rev-vdW-DF2 gives a two-dimensional crystal of MnSnCl6 (R3) (number of layers: 1) an electron affinity of 5.4 eV.
PBE0@PBE gives a sheet of 2H-WS2 (P63/mmc) (5 layers) an electron affinity of 3.5 eV. When WS2 (R3m) is measured, the electron affinity is 3.62 eV (film, 1 layer, inverse photoemission with UPS).
LAK predicts that a two-dimensional crystal of ordered GaTe0.5Se0.5 (biaxially strained in-plane by +0.5%) (remark: doubtful) has an electron affinity of 4.1 eV.
DFT-PBEsol predicts that the (100) surface plane of SnSi2CGe2 (Imm2) (3.8 Å thick layer) has an electron affinity of 4.1 eV.
DFT (LDA) gives the (11-20) surface of ScAlO3 (R3c) (10.2 Å film) an electron affinity of 3.2 eV.
DFT-PBE gives the (100) surface plane of LiBGeO4 (I-4) (11.3 Å thick layer) an electron affinity of 3.6 eV.
DFT-PBE predicts that a two-dimensional crystal of α-molybdic oxide (layer count 2) has an electron affinity of 6.8 eV. When MoO3 (Pnma) is measured, the electron affinity is 6.4 eV.
PBE+rVV10L predicts that a two-dimensional crystal of rhombohedral bismuth triselenide (R-3m) (layer count 3) has an electron affinity of 5.2 eV.